formula & space group & case & observed & theory & calculated band gap [eV] \\
\hline
ordered Mg$_{0.4}$Zn$_{0.6}$O & R3m & -1% uniaxial deformation along [0001] & Mg0.4Zn0.6O (alloy, wurtzite, P63mc): optical gap 4.35 eV (film, 298 K, direct-gap plot, excitonic edge, barrier layer, optical transmittance) & GGA-PBE & 1.36 \\
ZrMoTe$_{4}$ & P-6m2 & under biaxial strain of +4.5% in the (0001) plane & - & SCAN & 0.00 \\
HfNbNO$_{3}$ & P2$_{1}$ & - & - & HSE06 & 3.71 \\
half-Heusler ZrNiSn & - & under biaxial strain of -1% in the (001) plane & unstrained ZrNiSn (F-43m): band gap 0.46 eV (activation of high-temperature resistivity) & TASK & 0.70 \\